{"compound": "MgSiZn", "space_group": "P-6m2", "method": "PET-MAD-S 1.6 (machine-learned potential)", "remark": "doubtful: it relaxed to a cell whose proportions differ from the given one's by over 8%", "C44 [GPa]": 3.74}
{"compound": "LuScTa2O8", "space_group": "Cm", "system": "-2% uniaxial strain along [100]", "method": "DFT (r2SCAN)", "unit cell dimension a [Å]": 12.88, "unit-cell edge length b [Å]": 3.956, "unit-cell parameter c [Å]": 6.972, "ρ_calc [g/cm³]": 6.920, "average nearest-neighbour interatomic distance [Å]": 1.949, "shortest Lu nearest-neighbour distance [Å]": 2.095}
{"compound": "Na2Mg2CO", "space_group": "R3m", "method": "PBEsol+D3(BJ)", "calculated band gap [eV]": 0.00}
{"compound": "Cl3Ga4N3", "system": "freestanding sheet", "method": "DFT-PBEsol", "remark": "doubtful", "IP [eV]": 6.59}
{"compound": "BaCaS6W2", "space_group": "P4/mmm", "method": "SevenNet-l3i5 (machine-learned potential)", "B_0 [GPa]": 96}
{"compound": "AlCs2F6Na", "space_group": "Fm-3m", "method": "DFT (r2SCAN)", "remark": "doubtful", "harmonic mean of the directional hole effective masses [m_e]": 4.896}
{"compound": "TaNb3N4", "space_group": "P3m1", "method": "DFT-PBE", "atomic volume [Å3/atom]": 13.2}
{"compound": "Sr2PbTiO6", "space_group": "P4/mmm", "method": "mBJ", "remark": "doubtful", "harmonic mean of the directional hole effective masses [m_e]": 0.552}
{"compound": "rock-salt calcium selenide", "space_group": "Fm-3m", "method": "DFT (LDA)", "static dielectric constant": 11.7, "observed": "static permittivity = 7.8"}
{"compound": "B5N2P3", "space_group": "Imm2", "system": "(010)-plane biaxial strain: +1%", "method": "DFT-PBEsol", "E_strain [meV/atom]": 2.918, "average in-plane stress (tensile positive) [GPa]": 5.214}
{"compound": "C5Ti3W3", "space_group": "Cm", "method": "optB88-vdW", "calculated band gap [eV]": 0.00}
{"compound": "NbP", "space_group": "P63/mmc", "method": "DFT-PBEsol", "remark": "doubtful", "DOS within ~0.2 eV of E_F [states/eV per atom]": 0.658}
{"compound": "BaHf2O6Sr", "space_group": "P4/mmm", "method": "r²SCAN+rVV10", "calculated E_g^dir [eV]": 4.505}
{"compound": "Ba2Br3Fe4P3", "space_group": "Amm2", "system": "+3% strain along [100], no Poisson relaxation", "method": "PET-OMat-S (machine-learned potential)", "E_strain [meV/atom]": 4.366, "uniaxial tensile stress (negative in compression) [GPa]": 1.833}
{"compound": "zirconium titanate (ZrTiO4)", "space_group": "P-4m2", "method": "DFT-PBEsol", "atomic volume [Å3/atom]": 10.4}
{"compound": "Na2NbO6Ta", "space_group": "P4/mmm", "system": "-4.5% (001) biaxial strain, out-of-plane dimension fixed", "method": "PET-OMat-S (machine-learned potential)", "E_strain [meV/atom]": 90.87, "average in-plane stress (tensile positive) [GPa]": -28.78}
{"compound": "Ag2ZnCrF7", "space_group": "Imma", "method": "DFT (r2SCAN)", "magnetic moment per atom [μB per atom]": 0.27}
{"compound": "C2SiSn", "space_group": "P-4m2", "method": "MACE-MPA-0 (machine-learned potential)", "ΔH_f [eV per atom]": 0.29}
{"compound": "PtPdSi2", "space_group": "Pmn21", "system": "-1% biaxial strain in the (001) plane", "method": "BLYP", "DOS within ~0.2 eV of E_F [states/eV per atom]": 0.284}
{"compound": "α-sodium molybdate", "system": "(001)-plane biaxial strain: +2%", "method": "DFT (r2SCAN)", "atomic volume [Å3/atom]": 13.7, "observed": "unstrained Na2MoO4 (Fd-3m): volume = 13.50 Å³/atom (298 K, diffraction)"}
{"compound": "BiFeLaO6Sc", "space_group": "R3", "method": "PBE+U", "remark": "not the ground state", "largest on-site spin moment [μ_B]": 4.347}
{"compound": "Mg10PbTl", "space_group": "C2", "method": "PBE+D3(BJ)", "DOS within ~0.4 eV of E_F [states/eV per atom]": 0.375}
{"compound": "lead hafnate (PbHfO3)", "space_group": "P4mm", "method": "DFT-PBE", "ΔE (vs. Pm-3m phase) [meV/atom]": -25.17}
{"compound": "BrLa5Pb3", "space_group": "P63/mcm", "method": "PBE+D3(BJ)", "calculated band gap [eV]": 0.00}